DFT results

Task: estimate the r2SCAN+rVV10 result for Ag2(NO3)Cl (space group Pnma).
Answer: volume 14.4 Å³ per atom
In the lab, it shows a volume of 15.18 Å³/atom (diffraction).

Task: estimate the r2SCAN+rVV10 result for LuBi2O4Br (space group P4/mmm).
Answer: volume 16.8 Å³ per atom
When it is measured, the volume is 16.82 Å³/atom (diffraction).

Q: What does r²SCAN give for Th2In (space group I4/mcm)?
A: The volume is 30.8 Å³ per atom.

Q: What does r²SCAN give for Zn2GeSe4 (space group I-42m)?
A: The volume is 24.5 Å³ per atom.

Q: What does r²SCAN give for LaRhGe2 (space group Cmcm)?
A: The volume is 20.7 Å³ per atom.

Q: What does r2SCAN+rVV10 give for BaAg3Al2 (space group Cmcm)?
A: The volume is 22.0 Å³ per atom.

Task: estimate the r2SCAN+rVV10 result for Cu2HgGeSeS3 (space group Cm).
Answer: volume 20.4 Å³ per atom

Task: estimate the r²SCAN result for Th5Ge4As (space group Immm).
Answer: volume 28.1 Å³ per atom

Task: estimate the r2SCAN+rVV10 result for RbPrTe4 (space group P4/nbm).
Answer: volume 36.8 Å³ per atom
Measurements on RbPrTe4 (P4/nbm) find a volume of 36.39 Å³/atom (diffraction).

Q: What does r²SCAN give for Cu2ZnSiSe2S2 (space group P1)?
A: The volume is 19.5 Å³ per atom.

Q: What does r2SCAN+rVV10 give for CsHoTe2 (space group P63/mmc)?
A: The volume is 38.2 Å³ per atom.

Q: What does HSEsol give for Mg2In2Se4S (space group P-3m1)?
A: The volume is 24.7 Å³ per atom.

Q: What does vdW-DF3-opt2 give for Ba2Sn (space group Pnma)?
A: The volume is 42.2 Å³ per atom.

Q: What does r²SCAN give for half-Heusler TaCoSn (space group F-43m)?
A: The volume is 17.3 Å³ per atom.

Q: What does r2SCANh give for Rb6Si10O23 (space group Amm2)?
A: The volume is 15.7 Å³ per atom.
In the lab, it shows a volume of 15.73 Å³/atom (diffraction).

Task: estimate the r²SCAN result for AuCd3 (space group P63cm).
Answer: volume 20.8 Å³ per atom
Experimentally, it has a volume of 20.38 Å³/atom (diffraction).